First-principles data

PtBeSi (C2221)
functional: r²SCAN
formation energy from the elements: -0.55 eV atom⁻¹

Li2CaIr2 (I4/mmm)
functional: r²SCAN
maximum magnetic moment on an individual atom: 0.62 μ_B
net magnetization: 0.19 T
magnitude of the spin polarization at the Fermi level: 50 %
lowest energy among non-FM spin configurations, referenced to FM: 10 meV per magnetic atom

Th3Ni3Sb4 (I-43d)
functional: r2SCAN+rVV10
density ρ: 10.28 g/cm3
formation energy with respect to competing phases: -190 meV/atom
cohesive energy: 5.51 eV atom⁻¹

SrCa2PN (Cc)
functional: r2SCAN, of the electrons alone, at long wavelengths
index of refraction: 2.581
birefringence Δn: 0.045

CaPbF6 (R-3)
functional: r2SCAN+rVV10
formation energy from the elements: -2.93 eV atom⁻¹

SrAlSn (P3m1)
functional: r²SCAN
density ρ: 4.40 g/cm3
formation energy with respect to competing phases: 33 meV/atom
cohesive energy: 3.38 eV atom⁻¹
density of states at the Fermi level: 0.36 per eV per atom

KHfF5 (Pnma)
functional: r²SCAN
volume per atom: 16.3 Å³/atom

KIrTe2 (R-3m)
functional: r2SCAN+rVV10
density ρ: 7.31 g/cm3
formation energy with respect to competing phases: 44 meV/atom
cohesive energy: 4.00 eV atom⁻¹

hexagonal mercury(II) oxide (P3121)
functional: the Bethe-Salpeter equation (on r2SCAN's bands)
BSE binding energy of the lowest singlet exciton: 0.281 eV
exciton singlet–triplet splitting: 94.0 meV

TaOBr2 (C2/m)
functional: r2SCAN+rVV10
formation energy from the elements: -1.80 eV atom⁻¹

Ba2CeO4 (Pbam), temperature: 300
functional: Boltzmann equation in PET-OMat, on a structure that the potential relaxed and DFT didn't
fractional contribution of the wave-like channel to κ_ph at T = 300 K from the BTE using a machine-learning potential (MLP): 9 %
proportion of heat-carrying phonon scattering due to 4-phonon interactions at 300 K (Peierls-Boltzmann equation, machine-learning force field): 6 %
phonon mean free path at 50% cumulative lattice thermal conductivity at 300 K (BTE, machine-learning potential): 21.2 nm

paratellurite (tellurium dioxide)
functional: HSE
calculated minimum direct energy gap: 4.22 eV
experiment: smallest direct gap = 3.79 eV (alpha-TeO2 (paratellurite), powder, diffuse reflectance spectroscopy)